{"formula": "Ge₃Se₄", "sg": "No. 12", "case": "under biaxial strain of +1.6% in the (010) plane", "xc": "DFT-LDA", "calculated band gap [eV]": 0.00}
{"formula": "Hf₃InP", "sg": "No. 63", "case": "uniaxial strain ∥ [010]: +2.4%", "xc": "HSE06 hybrid DFT", "calculated band gap [eV]": 0.00}
{"formula": "Co₃FeZn₄", "sg": "No. 123", "xc": "OFR2", "calculated band gap [eV]": 0.00}
{"formula": "As₂BaZn₂", "sg": "No. 164", "xc": "HSE06 hybrid DFT", "calculated band gap [eV]": 1.09, "measured": "As2BaZn2 (tetragonal ThCr2Si2-type (beta), I4/mmm): band gap 0.23 eV (ceramic, four-probe dc conductivity)"}
{"formula": "Li₂SiO₃ (lithium metasilicate)", "sg": "No. 36", "case": "uniaxial [010] strain of +3.6%, laterally clamped", "xc": "HSE06@PBE", "calculated band gap [eV]": 6.85}
{"formula": "LaMgNi₂Sb₂", "sg": "No. 164", "case": "using the MgLaNi₂As₂ cell parameters", "xc": "DFT (PBEsol)", "calculated band gap [eV]": 0.00}
{"formula": "Ge₂Sb₂Se₅", "sg": "No. 8", "case": "uniaxial strain ∥ [100]: +1%", "xc": "HSE06 hybrid DFT", "remark": "doubtful: the cells may differ in a second way, such as a distortion that only some of them made, so their differences needn't come from the stated change", "calculated band gap [eV]": 0.31}
{"formula": "NaHF₂ (sodium bifluoride)", "sg": "No. 166", "xc": "r2SCAN meta-GGA", "calculated band gap [eV]": 7.86}